First-principles data

With PBEsol, we obtain for zinc-blende AlP (external pressure of 4.5 GPa) a shear modulus (Hill average) of 45.40 GPa, a Young's modulus (Hill average) of 119.0 GPa, an elastic constant C11 of 143.9 GPa, an elastic constant C12 of 84.98 GPa and an elastic constant C44 of 60.68 GPa.

Calculations on L12 Al3Li with PET-OMAD-S (machine-learned potential) yield a shear modulus (Hill average) of 41.89 GPa, a Young's modulus (Hill average) of 101.8 GPa, an elastic constant C11 of 113.9 GPa, an elastic constant C12 of 32.54 GPa, an elastic constant C44 of 42.73 GPa and a Poisson's ratio (Hill average) of 0.215.

Calculations on ordered Al0.75In0.25P [P-43m] with PBEsol yield a shear modulus (Hill average) of 41.67 GPa, a Young's modulus (Hill average) of 106.9 GPa, a highest zone-centre vibration of the computed cell of 424.1 cm⁻¹, an energy of mixing from InP and AlP in the F-43m structure of 8.925 meV/atom, a Poisson's ratio (Hill average) of 0.282 and a Vickers hardness (empirical estimate) of 6.292 GPa.

Calculations on ordered Ga0.5Al0.5Sb [R3m] with PBEsol yield a shear modulus (Hill average) of 29.89 GPa, a Young's modulus (Hill average) of 75.41 GPa, an elastic constant C11 of 97.66 GPa, an elastic constant C12 of 32.80 GPa and an elastic constant C13 of 27.47 GPa.

Calculations on HfOS [P2_13] with PET-OMAD-S (machine-learned potential) yield a shear modulus (Hill average) of 57.22 GPa, a Young's modulus (Hill average) of 151.4 GPa, an elastic constant C11 of 213.3 GPa, an elastic constant C12 of 106.8 GPa, an elastic constant C44 of 60.03 GPa and a Poisson's ratio (Hill average) of 0.323.

With PBEsol, we obtain for calcium oxide (CaO) a shear modulus (Hill average) of 80.20 GPa, a Young's modulus (Hill average) of 195.5 GPa, an elastic constant C11 of 228.9 GPa, an elastic constant C12 of 59.23 GPa, an elastic constant C44 of 77.25 GPa and a highest zone-centre vibration of the computed cell of 386.1 cm⁻¹. In the lab, it shows a shear modulus of 81 GPa (rock salt, 298 K, Hill average of single-crystal constants, ultrasonic pulse), a Young's modulus of 200 GPa (ceramic), a C11 of 223 GPa (NaCl type, single crystal, 298 K), a C12 of 61 GPa (rock-salt, single crystal, 300 K) and a C44 of 81 GPa (NaCl type, single crystal, 298 K).

With PET-OMAD-S (machine-learned potential), we obtain for Rb2PdC2 [P-3m1] a shear modulus (Hill average) of 14.29 GPa, a Young's modulus (Hill average) of 37.63 GPa, an elastic constant C11 of 34.98 GPa, an elastic constant C12 of 17.74 GPa, an elastic constant C13 of 10.49 GPa and an elastic constant C33 of 240.4 GPa.

With MACE-MPA-0 (machine-learned potential), we obtain for ordered Hf0.5Ti0.5N [P4/nmm] ((2,2) superlattice) a shear modulus (Hill average) of 137.2 GPa, a Young's modulus (Hill average) of 350.5 GPa, a Poisson's ratio (Hill average) of 0.278, a longitudinal speed of sound in a polycrystal of 6.747 km/s, a transverse speed of sound in a polycrystal of 3.743 km/s and an elastic Debye temperature of 561.8 K.

Calculations on alpha-BeO with PBEsol yield a shear modulus (Hill average) of 154.2 GPa, a Young's modulus (Hill average) of 374.6 GPa, an elastic constant C11 of 437.4 GPa, an elastic constant C12 of 126.9 GPa and an elastic constant C13 of 90.46 GPa. Experimentally, it has a shear modulus of 159 GPa (298 K, polycrystal average from single-crystal values), a Young's modulus of 345 GPa (sintered ceramic), a C11 of 470 GPa (bromellite), a C12 of 126.5 GPa (bromellite, single crystal) and a C13 of 88.48 GPa (wurtzite, single crystal, 298 K, adiabatic).

Calculations on BeWO4 [F-43m] with PBEsol yield a shear modulus (Hill average) of 28.24 GPa, a Young's modulus (Hill average) of 76.52 GPa, a Poisson's ratio (Hill average) of 0.355, a longitudinal speed of sound in a polycrystal of 5.944 km/s and a transverse speed of sound in a polycrystal of 2.820 km/s.

With PBEsol, we obtain for T2-Al2C2Mg (uniaxial strain ∥ [11-20]: +2%) a shear modulus (Hill average) of 92.44 GPa, a Young's modulus (Hill average) of 224.9 GPa, an energy relative to the unstrained cell of 3.373 meV/atom, a uniaxial stress, positive in tension of 4.840 GPa and a Poisson's ratio (Hill average) of 0.216.

Calculations on cobalt phosphide (Co2P) [Fm-3m] with SevenNet-0 (machine-learned potential) yield a shear modulus (Hill average) of 55.86 GPa, a Young's modulus (Hill average) of 153.4 GPa, an elastic constant C11 of 281.1 GPa, an elastic constant C12 of 162.8 GPa, an elastic constant C44 of 53.77 GPa and a Poisson's ratio (Hill average) of 0.373.

With PBEsol, we obtain for As2BGa [P-4m2] (+2.4% (001) biaxial strain) a shear modulus (Hill average) of 63.64 GPa, a Young's modulus (Hill average) of 152.8 GPa, an elastic constant C11 of 167.1 GPa, an elastic constant C12 of 25.40 GPa and an elastic constant C13 of 56.21 GPa.

Calculations on InSn3 [I4/mmm] with PET-OMat-S (machine-learned potential) yield a shear modulus (Hill average) of 5.10 GPa, a Young's modulus (Hill average) of 14.70 GPa, an elastic constant C11 of 53.74 GPa, an elastic constant C12 of 38.69 GPa, an elastic constant C13 of 35.66 GPa and an elastic constant C33 of 47.51 GPa.

With PBEsol, we obtain for β-AgI (external pressure of 1 GPa) a shear modulus (Hill average) of 5.42 GPa, a Young's modulus (Hill average) of 15.55 GPa, an elastic constant C11 of 46.44 GPa, an elastic constant C12 of 36.67 GPa and an elastic constant C13 of 33.99 GPa. Experimentally, AgI (P63mc) at ambient pressure has a C12 of 21.3 GPa (295 K). Experimentally, AgI (β, P63mc) at ambient pressure has a shear modulus of 4.4 GPa, a Young's modulus of 12 GPa, a C11 of 29.3 GPa (single crystal, 298 K, constant electric field) and a C13 of 19.6 GPa (single crystal, 298 K, constant electric field).

With PET-OMAD-S (machine-learned potential), we obtain for beryllium mercury sulfide (BeHgS2) [P-4m2] a shear modulus (Hill average) of 31.12 GPa, a Young's modulus (Hill average) of 81.93 GPa, an elastic constant C11 of 116.8 GPa, an elastic constant C12 of 37.07 GPa, an elastic constant C13 of 62.74 GPa and an elastic constant C33 of 114.2 GPa.

Calculations on rutile F2Zn with PBEsol yield a shear modulus (Hill average) of 35.33 GPa, a Young's modulus (Hill average) of 95.95 GPa, an elastic constant C11 of 126.7 GPa, an elastic constant C12 of 99.63 GPa and an elastic constant C13 of 95.19 GPa. In the lab, F2Zn (P42/mnm) shows a shear modulus of 39.4 GPa, a C11 of 125.5 GPa, a C12 of 91.8 GPa and a C13 of 83 GPa.

With PET-OMAD-S (machine-learned potential), we obtain for C4Si3W [P3m1] a shear modulus (Hill average) of 107.1 GPa, a Young's modulus (Hill average) of 276.7 GPa, an elastic constant C11 of 389.8 GPa, an elastic constant C12 of 125.3 GPa, an elastic constant C13 of 123.1 GPa and an elastic constant C33 of 473.6 GPa.

With PBEsol, we obtain for spinel-type Li2MoO4 a shear modulus (Hill average) of 38.44 GPa, a Young's modulus (Hill average) of 97.87 GPa, an elastic constant C11 of 107.2 GPa, an elastic constant C12 of 54.14 GPa and an elastic constant C44 of 49.26 GPa.

Calculations on cadmium zinc selenide (Cd2ZnSe3) [I-4m2] with PBEsol yield a shear modulus (Hill average) of 18.49 GPa, a Young's modulus (Hill average) of 49.97 GPa, an elastic constant C11 of 85.60 GPa, an elastic constant C12 of 32.45 GPa and an elastic constant C13 of 48.92 GPa.

Calculations on 2H-Si (uniaxial strain ∥ [11-20]: +1.5%) with PBEsol yield a shear modulus (Hill average) of 60.20 GPa, a Young's modulus (Hill average) of 147.8 GPa, an energy relative to the unstrained cell of 2.275 meV/atom, a uniaxial stress, positive in tension of 2.423 GPa, a Poisson's ratio (Hill average) of 0.228 and a longitudinal speed of sound in a polycrystal of 8.598 km/s. Experiment gives unstrained Si (Fd-3m) a shear modulus of 64 GPa (300 K) and a longitudinal speed of sound of 8430 m/s, or 8.43 km/s. Experiment gives unstrained Si (phase not stated) a Young's modulus of 165 GPa (melt-infiltrated phase in SiC/SiC composite matrix, nanoindentation) and a Poisson's ratio of 0.22 (single crystal, listed for {111} silicon).

With PET-OMAD-S (machine-learned potential), we obtain for intermetallic CaGa [Cmcm] a shear modulus (Hill average) of 25.28 GPa, a Young's modulus (Hill average) of 61.67 GPa, a Poisson's ratio (Hill average) of 0.220, a longitudinal speed of sound in a polycrystal of 4.394 km/s, a transverse speed of sound in a polycrystal of 2.634 km/s and an elastic Debye temperature of 296.6 K.

Calculations on rock-salt PbTe [Fm-3m] with LDA yield a shear modulus (Hill average) of 29.73 GPa, a Young's modulus (Hill average) of 74.23 GPa, an elastic constant C11 of 138.5 GPa, an elastic constant C12 of 4.45 GPa and an elastic constant C44 of 16.03 GPa. When it is measured, the shear modulus is 21.1 GPa (300 K, from measured sound speeds, ultrasonic pulse-echo), the Young's modulus is 56 GPa (cubic, polycrystal, 293 K), the C11 is 107.95 GPa (single crystal, 303.2 K), the C12 is 7 GPa (single crystal, 300 K) and the C44 is 13.4 GPa (300 K).

Calculations on LiBC [P63/mmc] with PBEsol yield a shear modulus (Hill average) of 136.0 GPa, a Young's modulus (Hill average) of 316.4 GPa, an elastic constant C11 of 655.5 GPa, an elastic constant C12 of 95.33 GPa and an elastic constant C13 of -2.35 GPa.